{"compound": "LaYIr2Zn", "space_group": "Pmmm", "system": "1 + 1 superlattice", "method": "DFT (PBEsol)", "E_f [eV atom⁻¹]": -0.65}
{"compound": "Ge1 Mo2 Nb1 Si1 Zr1", "space_group": "Pm", "system": "superlattice period 1 + 1", "method": "HISS", "calculated E_g [eV]": 0.00}
{"compound": "As4 Ba2 Cr1 Ni2 W1", "space_group": "C222", "system": "superlattice period 2 + 2", "method": "DFT (PBEsol)", "E_f [eV atom⁻¹]": -0.56}
{"compound": "As1 Li1 S1 Se1", "space_group": "Pm", "method": "DFT (LDA)", "V/N [Å³/atom]": 19.0}
{"compound": "Cr1 Li1 Na1 Se4 Ti1", "space_group": "P2/m", "system": "superlattice period 1 + 1", "method": "DFT (r2SCAN)", "E_f [eV atom⁻¹]": -1.24}
{"compound": "Sr₃Pb₃Sn₂O₂ (strontium lead tin oxide)", "space_group": "R-3m", "system": "superlattice period 1 + 1", "method": "DFT (PBEsol)", "calculated E_g [eV]": 0.00}
{"compound": "tantalum arsenide", "space_group": "Pnma", "method": "MS-PBEl", "electronic DOS in a window of about ±0.4 eV centered on the Fermi energy [states/eV per atom]": 0.366}
{"compound": "Bi2 Hg1 Na2 Sr2 Zn1", "space_group": "P-4m2", "system": "superlattice period 3 + 3", "method": "PET-MAD-S 1.6 (machine-learned potential)", "V/N [Å³/atom]": 30.6}
{"compound": "ordered Sn₀.₁₂₅Ge₀.₁₂₅Si₀.₇₅", "space_group": "I-4", "system": "superlattice period 3 + 3", "method": "DFT (PBEsol)", "electron band mass [m₀]": 0.28}
{"compound": "As1 La1 Pd2 Sb1", "space_group": "P4/nmm", "method": "DFT (r2SCAN)", "electronic DOS in a window of about ±0.4 eV centered on the Fermi energy [states/eV per atom]": 0.356}
{"compound": "HfAg", "space_group": "P4/nmm", "method": "MACE-MPA-0 (machine-learned potential)", "V/N [Å³/atom]": 19.4}
{"compound": "Ti2CrWMn2", "space_group": "P4mm", "system": "1 + 1 superlattice", "method": "DFT (PBEsol)", "V/N [Å³/atom]": 13.0}
{"compound": "Hf₄ZrTiN₂ (hafnium zirconium titanium nitride)", "space_group": "Cmmm", "system": "superlattice period 2 + 2", "method": "OFR2", "electronic DOS in a window of about ±0.4 eV centered on the Fermi energy [states/eV per atom]": 0.595}
{"compound": "CeIrSi (cerium iridium silicide)", "space_group": "I4₁md", "method": "DFT (PBEsol)", "E_f [eV atom⁻¹]": -0.88}
{"compound": "Nb-Cd compound NbCd₃", "space_group": "Pm-3m", "method": "DFT (r2SCAN)", "calculated E_g [eV]": 0.00}
{"compound": "Mg-Hf-Zr compound MgHfZr", "space_group": "P2₁/m", "system": "superlattice period 2 + 2", "method": "PET-MAD-S 1.6 (machine-learned potential)", "V/N [Å³/atom]": 23.1}
{"compound": "Au1 Cs1 S1 Se1", "space_group": "P2/m", "system": "superlattice period 4 + 4", "method": "hybrid DFT (HSE06)", "average distance between S and its 2 nearest neighbours [Å]": 2.378, "average distance between Se and its 2 nearest neighbours [Å]": 2.469}
{"compound": "NbWB₄ (niobium tungsten boride)", "space_group": "R3m", "system": "superlattice period 1 + 1", "method": "DFT (r2SCAN)", "theoretical density [g cm⁻³]": 9.341, "mean nearest-neighbour distance [Å]": 1.946, "a-axis length [Å]": 3.032, "unit-cell edge length c [Å]": 21.44, "average distance between W and its 10 nearest neighbours [Å]": 2.353, "average distance between Nb and its 10 nearest neighbours [Å]": 2.407}
{"compound": "Mg-La-Co-Cd compound MgLa₂CoCd", "space_group": "P4/mmm", "method": "mBEEF", "electronic DOS in a window of about ±0.4 eV centered on the Fermi energy [states/eV per atom]": 0.813}
{"compound": "Ag2CuNiIn4", "space_group": "P-6m2", "system": "1 + 1 superlattice", "method": "DFT (PBEsol)", "electronic DOS in a window of about ±0.4 eV centered on the Fermi energy [states/eV per atom]": 0.413}
{"compound": "ordered Hg₀.₅Cd₀.₅S", "space_group": "Cm", "method": "DFT (r2SCAN)", "V/N [Å³/atom]": 25.8}
{"compound": "ordered ZnGa₀.₅Al₀.₅", "space_group": "C2/m", "method": "DFT (r2SCAN)", "E_f [eV atom⁻¹]": 0.07}
{"compound": "Hf2Cu2SnSiP2", "space_group": "P-4m2", "method": "hybrid DFT (HSE06)", "E_f [eV atom⁻¹]": -0.58}
{"compound": "Mg2Ag2AsP", "space_group": "P4mm", "system": "1 + 1 superlattice", "method": "hybrid DFT (HSE06)", "calculated E_g [eV]": 0.00}
{"compound": "TiNbCoNiCu2", "space_group": "P-3m1", "system": "2 + 2 superlattice", "method": "DFT (r2SCAN)", "theoretical density [g cm⁻³]": 8.330, "mean nearest-neighbour distance [Å]": 2.500, "a-axis length [Å]": 4.156, "unit-cell edge length c [Å]": 10.28, "average distance between Ni and its 11 nearest neighbours [Å]": 2.621, "average distance between Co and its 11 nearest neighbours [Å]": 2.654}
{"compound": "Ru2CuAl2", "space_group": "I4mm", "method": "hybrid DFT (HSE06)", "calculated E_g [eV]": 0.00}
{"compound": "ScAlTe₂ (scandium aluminum telluride)", "space_group": "P-3m1", "system": "superlattice period 4 + 4", "method": "PET-OMat-S (machine-learned potential)", "E_f [eV atom⁻¹]": -0.67}
{"compound": "V-Rh compound VRh", "space_group": "Cmmm", "method": "DFT (PBEsol)", "E_f [eV atom⁻¹]": -0.40}
{"compound": "C2 Cu2 N2 S1 Se1", "space_group": "P3m1", "system": "superlattice period 1 + 1", "method": "hybrid DFT (HSE06)", "electron band mass [m₀]": 0.50}
{"compound": "ZrO2", "space_group": "Pnma", "method": "hybrid DFT (HSE06)", "calculated E_g [eV]": 5.75, "lab value": "ZrO2 (P21/c): band gap 5.5 eV"}
{"compound": "Ir1 P1 Si1", "space_group": "Pmn2₁", "method": "WC", "E_f [eV atom⁻¹]": -0.63}
{"compound": "Ti₃Mn₃O (titanium manganese oxide)", "space_group": "P-31m", "system": "superlattice period 2 + 2", "method": "MACE-MPA-0 (machine-learned potential)", "Voigt–Reuss–Hill shear modulus [GPa]": 30.46, "polycrystalline Young's modulus (Hill) [GPa]": 82.50, "elastic stiffness constant C11 [GPa]": 130.9, "elastic stiffness constant C12 [GPa]": 78.46, "elastic stiffness constant C13 [GPa]": 65.29, "elastic stiffness constant C33 [GPa]": 171.6}